DFT results

TaNi$_{4}$Ga (space group F-43m)
functional: PET-OMat-S (machine-learned potential)
arithmetic mean of the Voigt and Reuss shear moduli: 71.06 GPa
E$_{Hill}$: 190.2 GPa
C11: 257.8 GPa
C12: 166.0 GPa
C44: 95.25 GPa
ν$_{H}$: 0.339

LiMgRhH$_{6}$ (space group F-43m)
functional: MACE-MPA-0 (machine-learned potential)
lowest Γ-point phonon frequency excluding acoustic modes (imaginary reported as negative): -81.89 cm^-1

SnPt$_{2}$S$_{4}$Se$_{2}$ (space group P3m1), +3% uniaxial strain along [1-100], other dimensions held
functional: r²SCAN+rVV10
computed band gap: 0.55 eV

MgZrNi2 (space group Fm-3m)
functional: PBEsol+DMFT
largest paramagnetic-state d-shell local moment at long times: 0.094 Bohr magnetons
maximum short-time (τ = 0) d-shell moment: 0.994 Bohr magnetons
effective mass enhancement: 1.244

Nb$_{4}$CN$_{3}$ (space group P2/m)
functional: r2SCAN
electron-phonon coupling parameter: 0.393
electron mean free path (EMFP) at room temperature: 6.807 nm

BeHgS$_{2}$ (space group P-4m2), -0.75% uniaxial strain along [001]
functional: LDA
cell volume per atom: 18.6 A^3/atom

SrMg2H6 (space group P-31m), -2.25% biaxial strain in the (11-20) plane
functional: HISS
remark: without LO-TO splitting
highest optical phonon frequency at Γ: 1408 cm^-1

Hf$_{3}$TiRh$_{4}$P$_{4}$ (space group P-43m), on the lattice of Hf3TiRh4As4
functional: HSE06
computed band gap: 1.41 eV

PdAu5 (space group Cmmm)
functional: WC
DOS near E$_{F}$ (about ±0.2 eV): 0.325 states/eV per atom

BaMgPd$_{2}$ (space group R-3m)
functional: MACE-MPA-0 (machine-learned potential)
cell volume per atom: 25.7 A^3/atom

RbKAuAs (space group Ama2), at 6 GPa
functional: PBEsol
remark: doubtful
static dielectric constant κ: 12.7

TaGeSi (space group P4/mmm)
functional: PBEsol
DOS near E$_{F}$ (about ±0.2 eV): 0.267 states/eV per atom
free-carrier plasma energy averaged over all directions: 5.454 eV
Drude plasma frequency for light polarized in the basal plane: 5.825 eV
bare c-axis plasma frequency ω$_{p}$,c: 4.622 eV
mean ρ$_{0}$ × λ over crystal directions: 13.60 10⁻¹⁶ Ω m²
ab-plane ρ × λ: 12.30 10⁻¹⁶ Ω m²

TaAgCo$_{4}$ (space group F-43m)
functional: PET-OMat-S (machine-learned potential)
lowest Γ-point phonon frequency excluding acoustic modes (imaginary reported as negative): 123.2 cm^-1

Hf$_{2}$InC MAX phase
functional: WC
DOS near E$_{F}$ (about ±0.2 eV): 0.247 states/eV per atom

Mg$_{2}$Zn$_{2}$STe$_{3}$ (space group Pmm2), on the lattice of Mg2Cd2STe3
functional: HSE06
computed band gap: 1.86 eV

LaMgNi2Ga2 (space group P-3m1), at 3 GPa
functional: AM05
cell volume per atom: 17.0 A^3/atom

Au$_{3}$CoNi$_{2}$O$_{6}$ (space group C2/m)
functional: SevenNet-l3i5 (machine-learned potential)
remark: not the ground state
K$_{0}$: 129 GPa

MgZn$_{3}$S$_{4}$ (space group P-4m2)
functional: PBEsol
cell volume per atom: 20.0 A^3/atom

V2PtC (space group R3m)
functional: LDA
remark: doubtful: it includes the strain energy of another functional's geometry
E$_{form}$: -0.58 eV atom⁻¹

gamma-CuI (space group F-43m)
functional: PBEsol
remark: without LO-TO splitting
highest optical phonon frequency at Γ: 146 cm^-1
lab value: highest zone-centre phonon 126 cm⁻¹ (300 K, inelastic neutron scattering)

orthorhombic VIr, -1% uniaxial strain along [100]
functional: HSEsol
computed band gap: 0.00 eV

BaIn$_{2}$ (space group Fd-3m)
functional: HISS
DOS near E$_{F}$ (about ±0.2 eV): 0.460 states/eV per atom

CsRbTe (space group P4/nmm)
functional: r2SCAN
static dielectric constant κ: 5.7

In$_{2}$Se (space group C2/m), on the lattice of In2Te
functional: HSEsol
computed band gap: 0.00 eV

alpha-Pt$_{2}$Si, -2.4% biaxial strain in the (100) plane
functional: MS1
cell volume per atom: 14.9 A^3/atom
lab value: unstrained Pt2Si (I4/mmm): volume 15.49 Å³/atom (diffraction)

Fr$_{2}$K$_{4}$I$_{4}$BrCl (space group Cm)
functional: HSE06
remark: doubtful: it includes the strain energy of another functional's geometry
mixing enthalpy with respect to Cm FrK$_{2}$I$_{2}$Br and Cm FrK$_{2}$I$_{2}$Cl: 1.140 meV per atom

K5 P2 Rb1 (space group P3m1), +0.75% (0001) biaxial strain
functional: r2SCAN
lowest Γ-point phonon frequency excluding acoustic modes (imaginary reported as negative): 49.91 cm^-1

InAlPSb (space group Cm)
functional: PET-OMAD-S (machine-learned potential)
E$_{form}$: -0.19 eV atom⁻¹

KTlPbI$_{4}$ (space group Cm)
functional: r2SCAN
computed band gap: 2.73 eV

Al6BP7 (space group R3m)
functional: PET-OMat-S (machine-learned potential)
C44: 43.03 GPa
ν$_{H}$: 0.268
Vickers hardness H$_{V}$ from an empirical formula: 7.228 GPa
longitudinal acoustic velocity (polycrystalline average): 8.002 km/s
transverse sound velocity v$_{t}$ of the polycrystalline aggregate: 4.507 km/s
Θ$_{D}$ (elastic): 553.6 K

27R-SiC, -0.8% biaxial strain in the (0001) plane
functional: r2SCAN
remark: without LO-TO splitting
highest optical phonon frequency at Γ: 972 cm^-1
lab value: unstrained SiC (3C (zinc blende), F-43m): highest zone-centre phonon 797.5 cm⁻¹ (292 K, FTIR reflectance)

SrPt2GeAl (space group I-4m2)
functional: rev-vdW-DF2
DOS near E$_{F}$ (about ±0.2 eV): 0.474 states/eV per atom